Li3Nb3TeO12 (space group P1) was studied in DFT (r2SCAN), where its calculated density equals 4.94 g cm⁻³, its energy above the convex hull of competing phases equals 10 meV atom⁻¹ and its cohesive energy per atom equals 5.60 eV/atom.

Sr5Mn5O13 (space group P4/m) was studied in DFT (r2SCAN), where its mean atomic volume equals 12.2 Å³ per atom. In the lab, it shows a volume of 12.29 Å³/atom (293 K, diffraction).

Within Meep, on r2SCAN with the gap of HSE06, Y5Mo2O12 (space group C2/m) is found to have a wire-grid PER at 365 nm of 0.1 dB and a WGP transmittance at 365 nm of 96 %.

Within hybrid DFT (HSE06), MgFe2PdO6 (space group R3) is found to have a theoretical E_gap of 2.82 eV.